Simulation summary

Calculations on B$_{2}$Mo in P6$_{3}$/mmc ((11$\bar{2}$0) in-plane biaxial strain of +4.5%, no out-of-plane cell relaxation) with PET-OMat-S (machine-learned potential) yield an E$_{strain}$ of 77.77 meV per atom and a mean in-plane stress σ$_{∥}$ (positive = tensile) of 26.36 GPa.
With DFT-r2SCAN, we obtain for AlGaInP$_{3}$ in P3m1 a cell volume per atom of 22 Å^3/atom.
With PBE+U, we obtain for BaMnO$_{4}$Sm in Aem2 an E$_{f}$ of -3.0 eV atom⁻¹.
Calculations on CoPd in P3m1 (-2.4% axial strain in the [0001] direction) with DFT-PBE yield a cell volume per atom of 13 Å^3/atom.
With PET-MAD-S 1.6+D3(BJ) (machine-learned potential), we obtain for ClCuFH in R3m (+2% (0001) biaxial strain) a cell volume per atom of 17 Å^3/atom.
Calculations on YScInN3 in Imm2 with PET-OMAD-S (machine-learned potential) yield a cell volume per atom of 13 Å^3/atom.
Calculations on CuGaSSe in P3m1 with rVV10 yield a density of states within about 0.2 eV of the Fermi energy of 0.288 states/eV per atom and an avg. Fermi velocity v$_{F}$ of 2.460 10⁵ m/s.
With PBE+D3(BJ), we obtain for 3R-MoSe$_{2}$ in R3m ((0001) in-plane biaxial strain of +2%, no out-of-plane cell relaxation) a lowest optical-branch frequency at the BZ center (negative for an imaginary mode) of 165.0 cm^-1, a ⟨ε$_{∞}$⟩ of 14.76 and a polarization-averaged long-wavelength refractive index of 3.842. When unstrained MoSe2 (2H, P63/mmc) is measured, the electronic permittivity is 17.1 (in the basal plane, infrared reflectivity). When unstrained MoSe2 (P63/mmc) is measured, the refractive index is 4.22.
With PET-OMAD-S (machine-learned potential), we obtain for N$_{8}$Si$_{3}$Zr$_{3}$ in R3 a cell volume per atom of 12 Å^3/atom.
With revTPSS, we obtain for BHf$_{4}$Mo$_{2}$N in P$\bar{3}$m1 a density of states within about 0.2 eV of the Fermi energy of 0.928 states/eV per atom.
With LDA (VWN), we obtain for MnP-type FeP in Pnma a magnetic moment of 0.0 μ_B/atom.
With DFT-PBEsol, we obtain for O$_{9}$ReW$_{2}$ in P$\bar{3}$m1 (+0.8% (0001) biaxial strain) a calculated band gap of 0.0 eV.
With DFT (LDA), we obtain for CoNiSi in P6$_{3}$/mmc a magnetic moment of 0.0 μ_B/atom.
Calculations on D03 Fe$_{3}$Si with SevenNet-0 (machine-learned potential) yield a cell volume per atom of 11 Å^3/atom. When it is measured, the volume is 11.34 Å³/atom (diffraction).
Calculations on BiGaIIn in P6$_{3}$mc with PBE+D3(BJ) yield an E$_{f}$ of -0.1 eV atom⁻¹.
Calculations on ordered Mg$_{0.25}$Zn$_{0.75}$O in Cc (-3% (001) biaxial strain) with DFT-PBEsol yield a calculated lowest direct bandgap of 1.242 eV. Experimentally, Mg0.25Zn0.75O (alloy, P63mc) has a band gap of 3.83 eV (film, optical absorption).